## D03 Fe3Ga
revPBE results
remark: from a calculation that gave no moduli
stiffness matrix element C11: 112 GPa
stiffness matrix element C12: 143 GPa
stiffness matrix element C13: 143 GPa
stiffness matrix element C33: 112 GPa
stiffness matrix element C44: 115 GPa
stiffness matrix element C66: 115 GPa

## InPS4 in I-4, tetragonal
r2SCAN+rVV10 results
a-axis length: 5.653 Å
c: 9.027 Å
expt.: a = 5.6, c = 9.02 Å (structure determination)

## ilmenite NiTiO3 in R-3
PBE results
remark: without LO-TO splitting
highest optical phonon frequency at Γ: 647 1/cm
expt.: highest zone-centre phonon 705 cm⁻¹ (powder, Raman spectroscopy)

## rock-salt RbCl in Fm-3m
r2SCAN+D4 results
incompressibility: 17 GPa
expt.: bulk modulus 16.2 GPa (304 K)

## Sr2(VO)3(SeO3)5 in Pnma
LDA results
E_form: -1.94 eV atom⁻¹

## cobalt diphosphide in P21/c, monoclinic, using the r²SCAN-relaxed structure
CAM-B3LYP results
computed Eg (direct): 3.06 eV
expt.: band gap 0.34 eV (powder, temperature dependence of resistivity)

## EuBiW2O9 (europium bismuth tungsten oxide) in Pnma, orthorhombic
PBE+D3 results
E_form: -2.21 eV atom⁻¹

## Sn4As3 (tin arsenide) in R-3m, rhombohedral
r2SCAN0 results
remark: without LO-TO splitting
highest optical phonon frequency at Γ: 184 1/cm
expt.: Sn4As3 (R3m): highest zone-centre phonon 178 cm⁻¹ (single crystal, polarized Raman)

## monazite-(Nd) (neodymium phosphate)
MS2 results
polycrystalline shear modulus G: 59.8 GPa
effective isotropic Young modulus Y: 155 GPa
effective isotropic Poisson ratio: 0.293
stiffness matrix element C11: 272 GPa
stiffness matrix element C12: 76.1 GPa
stiffness matrix element C13: 78.0 GPa
expt.: shear modulus 63 GPa (polycrystal), Young's modulus 164 GPa (polycrystal)

## CaMn2O4 marokite
PBE+D3 results
E_form: -2.18 eV atom⁻¹

## cesium in Fm-3m, cubic
B3LYP results
volume per atom: 124.5 Å^3/atom
expt.: Cs (Im-3m): volume 111.66 Å³/atom (78 K, diffraction)

## alpha-Sb5O7I, geometry optimized at the r²SCAN+rVV10 level
DD-r2SCANH with spin-orbit coupling results
computed Eg (direct): 3.99 eV
expt.: optical gap 3.3 eV (2MC, single crystal, 298 K, optical absorption edge)

## praseodymium hexaboride in Pm-3m, cubic
vdW-DF3-opt2 results
E_form: -0.49 eV atom⁻¹

## Hg7InS6Cl5 in P-1, triclinic
RPBE results
remark: it relaxed far from the starting structure
E_form: -0.38 eV atom⁻¹

## tiemannite (mercury selenide)
r2SCAN+rVV10 results
νTO(Γ): 121 1/cm
expt.: zone-centre TO phonon 121 cm⁻¹ (cubic)

## calcite-type VBO3 in R-3c
MS2 results
a-axis length: 4.633 Å
c: 14.473 Å
expt.: a = 4.573, c = 14.32 Å (diffraction)

## LiAlSi2O6 in C2/c, monoclinic
vdW-DF2 results
a-axis length: 9.704 Å
cell length b: 8.532 Å
c: 5.318 Å
lattice angle β: 110.78 degrees
expt.: a = 9.474, b = 8.39, c = 5.219 Å (powder, 295 K, X-ray diffraction, on the paper's own axes)

## D022 VNi3
PBE results
spin magnetic moment μS on the vanadium atom: 0.00 μ_B
spin magnetic moment μS on the nickel atom: 0.00 μ_B

## BaV6O11 (barium vanadium oxide) in P63/mmc, hexagonal
r2SCAN+rVV10 results
polycrystalline shear modulus G: 96.4 GPa
effective isotropic Young modulus Y: 251 GPa
effective isotropic Poisson ratio: 0.300
stiffness matrix element C11: 359 GPa
stiffness matrix element C12: 177 GPa
stiffness matrix element C13: 130 GPa

## magnesium silicide in Fm-3m, cubic
RPBE results
remark: of the electrons alone, at long wavelengths
refraction index: 3.90
Δn: 0.000
expt.: refractive index 4 (at 550 nm, approximate value)

## P-phase sodium niobate in Pbcm, orthorhombic
optB88-vdW results
a-axis length: 5.519 Å
cell length b: 5.593 Å
c: 15.534 Å
expt.: a = 3.915 Å (perovskite, on the paper's own axes)

## sphalerite (zinc sulfide)
RPBE results
top Γ-point phonon frequency ν_max with the long-range dipole-dipole (LO-TO) correction: 318 1/cm
LO phonon frequency at Γ: 318 1/cm
expt.: zone-centre LO phonon 352 cm⁻¹ (cubic, 300 K)

## silver in Fm-3m, cubic
LDA results
incompressibility: 140 GPa
expt.: bulk modulus 104 GPa (fcc)

## cesium chromate in Pnma, orthorhombic
rVV10 results
a-axis length: 8.390 Å
cell length b: 6.281 Å
c: 11.163 Å
expt.: a = 8.363, b = 6.226, c = 11.135 Å (diffraction, on the paper's own axes)

## antifluorite sodium oxide
PET-MAD (a learned potential that was trained on r2SCAN), at its own relaxed structure and not DFT's results
volume per atom: 13.8 Å^3/atom
expt.: volume 14.25 Å³/atom (diffraction)

## Gd(NO3)(OH)2 in P21
r²SCAN results
volume per atom: 10.1 Å^3/atom
expt.: volume 10.11 Å³/atom (296 K, diffraction)

## KEuPSe4 in P21/m, monoclinic
PBEsol results
spin magnetic moment μS on the europium atom: 6.71 μ_B

## bismuth telluroiodide in P3m1, trigonal
revPBE+D3 results
E_form: -0.34 eV atom⁻¹
expt.: formation enthalpy -82.58 kJ/mol, or -0.2853 eV/atom (298 K, EMF data of Aliev and Babanly 2008)

## tantalum pentachloride in C2/m, monoclinic
r2SCAN+D4 results
a-axis length: 18.523 Å
cell length b: 17.899 Å
c: 5.899 Å
lattice angle β: 90.58 degrees

## zinc-blende beryllium sulfide
vdW-DF3-opt2 results
volume per atom: 14.3 Å^3/atom

## L12 ScAl3 in Pm-3m
vdW-DF2 results
E_form: -0.46 eV atom⁻¹
expt.: formation enthalpy -174 kJ/mol (L12 ordered cubic, 300 K)

## CoSn-type RhPb
LAK results
a-axis length: 5.852 Å
c: 4.587 Å
expt.: a = 5.678, c = 4.428 Å (CoSn type, X-ray diffraction)